First-principles data

When La3Mg4Sc in P4/mmm is calculated with rMS-RPBEl (remark: doubtful: it includes the strain energy of another functional's geometry), the formation energy per atom is -0.07 eV/atom.

We ran r²SCAN on ST12 Si and found that its shear modulus (VRH average) is 69.33 GPa, its modulus of elasticity (Hill average) is 163.3 GPa, its single-crystal elastic constant C11 is 214.4 GPa, its single-crystal elastic constant C12 is 28.34 GPa and its single-crystal elastic constant C13 is 39.40 GPa. Measurements on Si (Fd-3m) find a shear modulus of 66.2 GPa. Measurements on Si (diamond, Fd-3m) find a Young's modulus of 169 GPa (298 K, in the (111) plane).

We ran GGA-PBEsol on CoMoNb in Cm (I4mm order) and found that its cell length a is 3.794 Å, its unit-cell parameter b is 3.788 Å, its c-axis lattice parameter is 6.226 Å, its ρ is 9.656 g/cm³ and its mean nearest-neighbour distance is 2.591 Å.

We ran GGA-PBEsol on SnGaFe6 in P4/mmm and found that its atomic volume is 12.2 A^3/atom.

When ordered Hf0.5Ti0.5Cl3 in Fm-3m is calculated with r²SCAN, the K0 is 43 GPa.

When In3GaP4 in Amm2 (+2.25% biaxial strain in the (001) plane, other dimensions held) is calculated with GLLB-SC, the harmonic mean of the directional hole effective masses is 0.191 m0.

We ran GGA-PBEsol on Al2PtHf6 in P-62m (+0.8% uniaxial strain along [1-100]) and found that its atomic volume is 19.7 A^3/atom.

We ran SevenNet-l3i5 (machine-learned potential) on Ga3B3As4Bi2 in P3m1 and found that its shear modulus (VRH average) is 23.93 GPa, its modulus of elasticity (Hill average) is 64.24 GPa, its single-crystal elastic constant C11 is 111.6 GPa, its single-crystal elastic constant C12 is 48.72 GPa, its single-crystal elastic constant C13 is 47.64 GPa and its single-crystal elastic constant C33 is 101.5 GPa.

We ran HSEsol on FeLiBr2I2 in C2 (+1.5% biaxial strain in the (001) plane, other dimensions held) and found that its electron effective mass is 8.03 m0.

When TaW2Al5 in P4/mmm is calculated with TASK, the density of states within about 0.2 eV of the Fermi energy is 0.538 states/eV per atom.

When C4H10N12O8 in C2/c (at 6 GPa) is calculated with rVV10, the atomic volume is 8.2 A^3/atom. In the lab, C4H10N12O8 (C2/c) at ambient pressure shows a volume of 10.27 Å³/atom (296 K, diffraction).

We ran PBEsol+U on Cd7HgS6Se2 in P3m1 and found that its atomic volume is 25.7 A^3/atom.

When Ge2PN3 in P21 is calculated with r²SCAN, the electron effective mass is 0.57 m0.

We ran r2SCAN+D3(BJ) on Nb2PdSe6 in C2/m (+1.5% biaxial strain in the (100) plane) and found that its atomic volume is 22.2 A^3/atom.

When PdAu5Zn4 in Cmmm is calculated with PET-OMat-S (machine-learned potential), the K0 is 120 GPa.

When WRh2Al in P4/mmm (-2% biaxial strain in the (100) plane) is calculated with HSE, the calculated band gap is 0.00 eV.

We ran r²SCAN on Mg2Ta3O8 in C2/m and found that its ρ is 7.806 g/cm³, its mean nearest-neighbour distance is 2.018 Å, its cell length a is 10.92 Å, its unit-cell parameter b is 5.994 Å, its c-axis lattice parameter is 5.066 Å and its β (conventional cell) is 112.6 deg.

We ran HSE12s on Hf3VS7Se in P3m1 and found that its net magnetic moment μ is 0.08 μ_B/atom.

We ran r²SCAN on Zn4Cd2S5Te in P3 and found that its ρ is 4.711 g/cm³, its mean nearest-neighbour distance is 2.398 Å, its cell length a is 6.945 Å, its c-axis lattice parameter is 6.534 Å and its average distance from the Cd site to its first coordination shell is 2.541 Å.

When In2AlBN4 in Amm2 is calculated with PET-MAD-S 1.6 (machine-learned potential), the atomic volume is 11.4 A^3/atom.

We ran optB86b-vdW on Rh2USi2 in I4/mmm (+1.2% biaxial strain in the (110) plane) and found that its density of states within about 0.4 eV of the Fermi energy is 1.419 states/eV per atom and its largest on-site spin moment is 1.751 Bohr magnetons. When unstrained Rh2USi2 (ThCr2Si2 type, I4/mmm) is measured, the ordered moment is 2 μB (for U).

We ran HSE on RuNi3SiGe in P-6m2 (remark: doubtful: it includes the strain energy of another functional's geometry) and found that its formation energy per atom is -0.30 eV/atom.

We ran GGA-PBEsol on Al4CuAg2 in R3m (-1% biaxial strain in the (0001) plane) and found that its calculated band gap is 0.00 eV.

We ran MACE-MPA-0 (machine-learned potential) on Bi2Rb in Fd-3m and found that its shear modulus (VRH average) is 9.18 GPa, its modulus of elasticity (Hill average) is 24.93 GPa, its single-crystal elastic constant C11 is 40.67 GPa, its single-crystal elastic constant C12 is 23.42 GPa, its single-crystal elastic constant C44 is 9.57 GPa and its νH is 0.358.

We ran r²SCAN on CdPt5Si in P4/mmm and found that its density of states within about 0.2 eV of the Fermi energy is 0.574 states/eV per atom, its shear modulus (VRH average) is 65.41 GPa, its modulus of elasticity (Hill average) is 178.0 GPa, its single-crystal elastic constant C11 is 284.9 GPa, its single-crystal elastic constant C12 is 207.3 GPa and its single-crystal elastic constant C13 is 163.7 GPa.

When PuGe2 in P6/mmm is calculated with r²SCAN (remark: not the ground state; doubtful: the cell isn't fully relaxed), the density of states within about 0.2 eV of the Fermi energy is 0.968 states/eV per atom, the average band velocity magnitude at EF is 2.601 10⁵ m/s, the spin polarisation near the Fermi level is 53.81 %, the shear modulus (VRH average) is 6.82 GPa, the modulus of elasticity (Hill average) is 19.65 GPa and the single-crystal elastic constant C11 is 102.7 GPa.

We ran GGA-PBEsol on In3Co2Mn in P4/mmm and found that its ρ is 9.425 g/cm³, its mean nearest-neighbour distance is 2.685 Å, its cell length a is 3.017 Å, its c-axis lattice parameter is 10.01 Å and its average distance from the In site to its first coordination shell is 2.856 Å.

When Al4MgSr in P6/mmm is calculated with PET-OMat-S (machine-learned potential) (remark: without LO-TO splitting), the top zone-centre optical mode is 306 cm⁻¹.

We ran r²SCAN on Sn2Pd7InAu2 in Cm (at 10 GPa) and found that its longest In bond length in the first coordination shell is 3.029 Å and its volumetric strain is -5.801 %.

We ran GGA-PBEsol on CoGe2 in I4/mcm and found that its density of states within about 0.2 eV of the Fermi energy is 0.425 states/eV per atom.

We ran r2SCAN+D3(BJ) on C7H7N5O2S in P-1 (at 1.5 GPa) (remark: without LO-TO splitting) and found that its top zone-centre optical mode is 3592 cm⁻¹.

When V2CaO6 in P-31m is calculated with CHGNet 0.3.0 (machine-learned potential), the shear modulus (VRH average) is 18.98 GPa, the modulus of elasticity (Hill average) is 52.70 GPa, the single-crystal elastic constant C11 is 148.9 GPa, the single-crystal elastic constant C12 is 102.4 GPa, the single-crystal elastic constant C13 is 46.02 GPa and the single-crystal elastic constant C33 is 84.02 GPa.